First-principles data

Formula	Space group	Case	Theory	Result	lab value
K2SnHfTe4	P2/m, no. 10	-	hybrid DFT (HSE06)	calculated bandgap 0.47 eV	-
Na2TlInI4	P2/m	-	MACE-MPA-0 (machine-learned potential)	average volume per atom 39.7 Å³ per atom	-
MgYCuP2	P3m1, no. 156	-	DFT-PBEsol	formation enthalpy -0.94 eV per atom	-
In2Al2N3P	Cm, no. 8	+0.5% strain applied along the [001] axis	DFT-PBEsol	energy difference ΔE with respect to the unstrained lattice 0.180 meV/atom; axial stress under uniaxial loading (tensile positive) 0.771 GPa	-
BaCu2As2	P4/nmm, no. 129	+2.4% shear, axes [001] and [100]	DFT (r2SCAN)	⟨dNN⟩ 2.668 Å; min. Cu–1NN distance 2.492 Å; longest center-to-vertex distance in the Cu coordination polyhedron 2.593 Å	-
rhombohedral potassium niobate	-	-	DFT-PBEsol	softest optical mode frequency at q = 0 (negative if unstable) 176.7 cm⁻¹; ε∞ (isotropic average) 5.521; n_avg (long-wavelength limit, mean over directions) 2.350; birefringence n∥ − n⊥ relative to the optic axis -0.091	KNbO3 (Amm2): electronic permittivity = 4.5 (single crystal, at 1060 nm, square of refractive index at 1.06 um), refractive index = 2.3, size of the birefringence = 0.1478 (single crystal)
MgLa2TiO6	R-3, no. 148	-	DFT (r2SCAN)	average volume per atom 12.1 Å³ per atom	MgLa2TiO6 (P21/c): volume = 12.10 Å³/atom (diffraction)
SrZn2Ga3	P6/mmm, no. 191	-	DFT-PBEsol	softest optical mode frequency at q = 0 (negative if unstable) 63.60 cm⁻¹; phonon-induced electrical resistivity parallel to the basal plane at 300 K 14.36 micro-ohm cm; ρc (phonon-limited, 300 K) 11.90 micro-ohm cm; electron-phonon coupling strength λ 0.664; electron mean free path λ (300 K) 8.015 nm	-
ordered In0.5Al0.5N	R3m, no. 160	(10-10)-plane biaxial strain: +3%, cell clamped out of plane	DFT (LDA)	calculated lowest direct bandgap 0.534 eV	In0.5Al0.5N (alloy, wurtzite, P63mc): optical gap = 2.56 eV (film, sputtered on sapphire, degenerate n-type 10^20-10^21 cm-3, Burstein-Moss shifted)
Pb3Sn2SeTe4	R-3m, no. 166	(11-20) biaxial strain, ε = +1.6%	DFT-PBEsol	average volume per atom 32.1 Å³ per atom	-
Cd5STe4	I-4	-	BEEF-vdW	formation enthalpy -0.49 eV per atom	-
Cd2OS	P3m1	-	hybrid DFT (HSE06)	calculated bandgap 0.59 eV	-
zirconium disulfide (ZrS2)	Pca21, no. 29	-	DFT-PBEsol	calculated lowest direct bandgap 1.111 eV	-
RbSr2O6I	R-3	-	TASK	hole effective mass (harmonic mean over directions) 3.022 m0	-
CaScNi2As2	P-3m1, no. 164	-	DFT (r2SCAN)	average volume per atom 17.6 Å³ per atom	-
Co4CuAgAl2	Cmmm, no. 65	(001) biaxial strain, ε = +4.5%	optB88-vdW	average volume per atom 12.9 Å³ per atom	-